half-Heusler HfIrAs [F-43m] was studied in r²SCAN, where its total magnetic moment per atom equals 0.0 Bohr magnetons per atom. Within HSE, BaHgSe$_2$ [Cmc2$_1$, no. 36] is found to have a calculated minimum direct band gap of 2.70 eV and a calculated energy gap including spin-orbit interaction of 2.59 eV. Measurements on BaHgSe2 (Pmc21) find a band gap of 1.56 eV (optical diffuse reflectance spectroscopy). Within r²SCAN, Sc$_8$SbO$_4$(AsO$_4$)$_7$ [I$\bar{4}$2m, no. 121] is found to have a formation energy from the elements of -2.4 eV atom⁻¹. Within r²SCAN, a (0 1 $\bar{1}$)-oriented surface of Na$_{14}$Cd$_3$Sb$_4$O$_{20}$ [P$\bar{1}$, no. 2] is found to have a specific surface energy of 1.0 J/m². Within r2SCAN+rVV10, Pb21BiV6O28(PO4)7 [R3] is found to have a density ρ of 7.56 g/cc and a cohesive energy of 5.08 eV atom⁻¹. Within r²SCAN, a neutral S vacancy (VS) in kappa-phase Hf$_9$W$_4$S is found to have a vacancy-induced Δμ$_{tot}$ of 0.00 Bohr magnetons. Within GGA-PBEsol, SmPtGe [I41md] (remark: 4f moments left out) is found to have a total magnetic moment per atom of 0.0 Bohr magnetons per atom. Within r2SCAN+rVV10, CuCo4Rh2Te12 [C2/m] is found to have a density ρ of 7.99 g/cc, a formation energy with respect to competing phases of 33 meV atom⁻¹, a cohesive energy of 3.71 eV atom⁻¹ and an electronic DOS g(E$_F$) of 0.45 per eV per atom. BiGeSbO6 [P312] was studied in HSE, where its total magnetic moment per atom equals 0.0 Bohr magnetons per atom. Within r²SCAN, Mg3Ni3Al2 [P4/mmm] is found to have a density ρ of 4.27 g/cc, a formation energy with respect to competing phases of 47 meV atom⁻¹, a cohesive energy of 3.65 eV atom⁻¹ and an electronic DOS g(E$_F$) of 0.41 per eV per atom. Within an optimally tuned hybrid with spin-orbit coupling, ordered Hf$_{0.75}$Zr$_{0.25}$O$_2$ [P1, no. 1] is found to have a calculated VBM–CBM gap of 6.2 eV. Mn2FeGa2Al [Pmm2] was studied in r²SCAN, where its bulk elastic modulus equals 114 GPa. HfTaMoTl [I4/mmm, no. 139] was studied in GGA-PBEsol, where its average volume per atom equals 20 Å³ per atom. Within HSE, AgCdBeAlS$_4$ [I$\bar{4}$, no. 82] is found to have a calculated minimum direct band gap of 3.21 eV. Within r2SCAN+rVV10, DyAl$_2$Si$_2$ [P$\bar{3}$m1, no. 164] (remark: 4f moments left out) is found to have a total magnetic moment per atom of 0.0 Bohr magnetons per atom. Within r²SCAN, a (1 3 0)-oriented surface of Pd$_2$Pt$_3$Al$_2$ [Ibam, no. 72] is found to have a work function of 5.0 eV. Within r²SCAN, Au$_7$Al$_{16}$As [Fm$\bar{3}$m, no. 225] is found to have a calculated VBM–CBM gap of 0.0 eV. BaSrZr$_2$O$_6$ [Pmc2$_1$, no. 26] was studied in r²SCAN, where its total magnetic moment per atom equals 0.0 Bohr magnetons per atom. Within r²SCAN, TiPd4Zn3 [P21] is found to have an average volume per atom of 14 Å³ per atom. Within the study of a defect (r2SCAN, against HSE06's band edges), V on Be's site in BeSi2CN2 [I-4m2] is found to have a mid-gap defect formation energy in the most favourable chemical-potential limit of 1.66 eV. Within r2SCAN+rVV10, ullmannite-type IrSbS is found to have a formation energy from the elements of -0.6 eV atom⁻¹. InGaSb2 [I-42d] was studied in r²SCAN, where its formation energy from the elements equals -0.2 eV atom⁻¹. Within r²SCAN, Lu$_2$Sc$_4$MoN$_8$ [Cm, no. 8] is found to have a formation energy from the elements of -1.7 eV atom⁻¹. Li$_3$InO$_3$ [R$\bar{3}$, no. 148] was studied in r2SCAN+rVV10, where its shear modulus equals 66 GPa and its Young modulus equals 164 GPa. Sn2GeO6 [Pbcn] was studied in r²SCAN, where its formation energy with respect to competing phases equals 33 meV atom⁻¹ and its cohesive energy equals 4.87 eV atom⁻¹. Within r2SCAN with the RPA's correction, a neutral Pt vacancy (VPt) in YPt$_3$Be$_2$ [P6/mmm, no. 191] is found to have a RPA-corrected platinum vacancy formation energy of 3.17 eV. Within r2SCAN+rVV10, the (001) surface of SrSb3S3Br5 [P1] (remark: may be polar) is found to have a specific surface energy of 0.3 J/m². Within r²SCAN, a (2 1 1)-oriented surface of type-VII clathrate SrB$_3$C$_3$ is found to have a work function of 3.6 eV. KV$_5$Se$_8$ [C2/m, no. 12] was studied in r²SCAN (remark: the magnetic order is undecided), where its largest atom-resolved magnetic moment equals 1.84 Bohr magnetons, its magnetization equals 0.08 T, its abs(P(E$_F$)) equals 89 % and its energy of the lowest non-ferromagnetic order relative to the ferromagnetic state equals -8 meV per magnetic atom. BaAl$_2$O(BO$_3$)$_2$ [P2$_1$/m, no. 11] was studied in r²SCAN, where its calculated VBM–CBM gap equals 5.1 eV. When BaAl2O(BO3)2 (R32) is measured, the optical gap is 6.19 eV. Within r²SCAN, CsCu$_2$PaSe$_4$ [C2/m, no. 12] is found to have an average volume per atom of 29 Å³ per atom. Within the study of adsorption in HSE06+D4 (starting from r2SCAN's structures), a (1 0 0)-oriented surface of Cu$_2$Ga$_2$GeSiS$_8$ [C2, no. 5] (slab: large) is found to have a CO adsorption energy (HSE06+D4) of -0.69 eV.